Calculated properties

Q: What does HSE06 give for Zr6VNiO2 (Amm2, no. 38)?
A: The maximum site-projected spin moment is 2.143 Bohr magnetons.

Task: estimate the r2SCAN result for a N atom occupying an O lattice site (NO) (site 2 of 8) in SnGeSi2O8 (Pm, no. 6) (doped with 6.25% nitrogen) (remark: doubtful).
Answer: maximum site-projected spin moment 0.604 Bohr magnetons

Task: estimate the r2SCAN result for Nb2VPd9 (P4/mmm, no. 123).
Answer: maximum site-projected spin moment 2.364 Bohr magnetons

Task: estimate the r2SCAN result for Ba2LaRuO6 (R-3, no. 148) (remark: not the ground state).
Answer: maximum site-projected spin moment 1.819 Bohr magnetons
In the lab, Ba2LaRuO6 (P-1) shows an ordered moment of 1.96 μB (powder, for Ru, neutron diffraction).

Q: What does HSE12s give for CsRbPuO2Br4 (Cm, no. 8)?
A: The maximum site-projected spin moment is 2.357 Bohr magnetons.

Task: estimate the PBEsol+D3 result for a neutral Al-site vacancy (VAl) (next to 4 P) in Ga2Al2P3As (P3m1, no. 156) (supercell of 32 atoms).
Answer: maximum site-projected spin moment 0.195 Bohr magnetons

Q: What does rev-vdW-DF2 give for Rb2CrH5 (P4/mmm, no. 123) (remark: not the ground state)?
A: The maximum site-projected spin moment is 2.881 Bohr magnetons.

Task: estimate the rMS-RPBEl result for Ca4IrO6 (R-3c, no. 167).
Answer: maximum site-projected spin moment 0.598 Bohr magnetons
As measured, it has an ordered moment of 0.42 μB (for Ir, 4 K, neutron powder diffraction).